Calculated properties

According to PBEsol+U, ordered HgSe$_{0.5}$Te$_{0.5}$ in P3m1 has a volume of 31.7 Å³ per atom.
At the MACE-MPA-0 (machine-learned potential) level, HfZrGe$_{2}$O$_{8}$ in Pm shows a volume of 11.3 Å³ per atom.
According to CHGNet 0.3.0+D3(BJ) (machine-learned potential), Ga$_{6}$AlInP$_{8}$ in Pm ([010] axis strained uniaxially by -1.6%) has a volume of 20.6 Å³ per atom.
According to PBE+D3(BJ), ZrSe$_{2}$ in P$\bar{3}$m1 (remark: doubtful) has a volume of 24.2 Å³ per atom.
According to DFT-PBE, In$_{3}$ScO$_{6}$ in R3 has a volume of 13.0 Å³ per atom.
At the WC level, ScN in P63/mmc shows a volume of 11.5 Å³ per atom. Experimentally, ScN (Fm-3m) has a volume of 10.94 Å³/atom (diffraction).
At the rev-vdW-DF2 level, LaCu$_{4}$Al$_{8}$ in I4/mmm shows a volume of 16.0 Å³ per atom.
According to DFT-PBE, PbSiGe$_{2}$ in P2 has a volume of 22.6 Å³ per atom.
According to DFT-PBEsol, PbSi$_{7}$ in Pm has a volume of 21.9 Å³ per atom.
According to DFT-PBEsol, Ga$_{2}$AlBP$_{4}$ in R3m has a volume of 18.0 Å³ per atom.
At the PET-OMat-S (machine-learned potential) level, ZrCo$_{2}$ in Fd$\bar{3}$m (biaxially strained by +1.5% in the (001) plane) shows a volume of 13.9 Å³ per atom. When unstrained ZrCo2 (Fd-3m) is measured, the volume is 13.89 Å³/atom (diffraction).
At the EAM (force field) level, CoAg$_{3}$ in Pmm2 ([100] axis strained uniaxially by -1.5%) shows a volume of 15.6 Å³ per atom.
According to PET-MAD-S 1.6 (machine-learned potential), HgZnSSe in R3m has a volume of 24.4 Å³ per atom.
At the MACE-MPA-0 (machine-learned potential) level, MoTiLi<sub>2</sub>O<sub>6</sub> in P4/mmm, No. 123 shows a volume of 11.8 Å³ per atom.
According to PBE+U, Eu$_{2}$Ni$_{3}$Ge$_{2}$ in Pmma has a volume of 19.4 Å³ per atom.
At the PBE+D3(BJ) level, ZrF in R$\bar{3}$m shows a volume of 16.6 Å³ per atom.
According to DFT-PBE, 3C-SiC has a volume of 10.5 Å³ per atom. Measurements on SiC (F-43m) find a volume of 10.35 Å³/atom (diffraction).
At the DFT (LDA) level, Si5Ge3Sn2 in R3m (+2.4% uniaxial strain along [0001]) shows a volume of 23.0 Å³ per atom.
According to DFT-r2SCAN, Ti2NbTa2C5 in R3m (at 1.5 GPa) has a volume of 10.8 Å³ per atom.
At the PBE+D3(BJ) level, SnSb$_{2}$O$_{6}$ in R3 ([11$\bar{2}$0] axis strained uniaxially by +0.5%) shows a volume of 15.0 Å³ per atom.
At the DFT-PBEsol level, ordered Mg$_{0.5}$Zn$_{0.5}$Te in P$\bar{4}$m2 (biaxially strained by +1% in the (001) plane) shows a volume of 30.9 Å³ per atom.
At the DFT-PBEsol level, PbSc2ZrO6 in I-42m shows a volume of 12.4 Å³ per atom.
At the DFT-PBE level, LaMnSi3 in P63/mmc shows a volume of 17.1 Å³ per atom.
According to rVV10, 2H-WTe$_{2}$ in P6$_{3}$/mmc has a volume of 26.8 Å³ per atom.
According to DFT-PBEsol, BaIn2Si2 in P4mm has a volume of 30.9 Å³ per atom.
At the DFT-PBEsol level, Na5LiSe6 in P-62m (at 6 GPa) shows a volume of 20.7 Å³ per atom.
According to vdW-DF-cx, 2H-SnS2 in P-3m1 has a volume of 22.7 Å³ per atom.
According to DFT (LDA), WPCl in P$\bar{6}$m2 (under 1 GPa) has a volume of 16.2 Å³ per atom.
At the TPSS level, BeSO$_{4}$ in I$\bar{4}$ shows a volume of 12.4 Å³ per atom. In experiments on BeSO4 (I-4), the volume is 11.59 Å³/atom (diffraction).
According to DFT-PBE, MgCo$_{6}$Ge$_{3}$Si$_{3}$ in P$\bar{6}$m2 (biaxially strained by +1.2% in the (0001) plane) has a volume of 12.8 Å³ per atom.
At the PET-OMat-S (machine-learned potential) level, layered perovskite Sr$_{2}$MoO$_{4}$ in I4/mmm shows a volume of 14.9 Å³ per atom.
According to rev-vdW-DF2, In2PI in P-6m2 (at 4 GPa) has a volume of 29.9 Å³ per atom.